Computed values

AlN (aluminum nitride), (10-10) slab, d_slab = 16.3 Å by PBE -> conduction band minimum below the vacuum level 2.91 eV [observed: AlN (P63mc): electron affinity 1.9 eV]
Mo2S3Se (P2_1/m) by PET-OMat-S+D3(BJ) (machine-learned potential) -> cell volume per atom 18.1 Å3/atom
GeAlAsSe (P4/mmm), neutral arsenic-on-selenium antisite (As_Se), 32 atoms/cell by PBE -> average outward movement of the atoms coordinating the defect site -0.065 Å, greatest distance moved by any host atom 0.073 Å
CdAl2SnO6 (P-3m1), neutral O vacancy (next to 1 Al), 30-atom cell, from the pure elements by SevenNet-0+D3(BJ) (machine-learned potential) -> ΔEf 2.47 eV
Co3NiSi8 (Pm-3m) by r²SCAN (remark: doubtful) -> DOS near EF (about ±0.4 eV) 0.277 states/eV per atom
TiSe (titanium monoselenide) (Pnma), (100) slab, d_slab = 12.8 Å by PBE -> electron work function 4.54 eV
In2SeS (P6_3mc), two-dimensional (2D) nanosheet, layer count 3 by HSE06@PBE -> calculated VBM–CBM gap 1.54 eV
β-gallia (C2/m) by MACE-MPA-0+D3(BJ) (machine-learned potential) -> cell volume per atom 10.7 Å3/atom [observed: volume 10.44 Å³/atom (273 K, diffraction)]
SnTiHf4SiGeO16 (Pmmm) by MACE-MPA-0 (machine-learned potential) -> formation energy -2.96 eV atom⁻¹
SnGe4STe4 (R3m), (11-20) slab, d_slab = 6.3 Å by PET-MAD-S 1.6 (machine-learned potential) -> surface energy 0.43 J m⁻²
ZrHf5C3N3 (Cm) by LDA -> formation energy -1.50 eV atom⁻¹
Bi2AgCoY2 (R3m) by PBEsol -> bulk modulus B0 79 GPa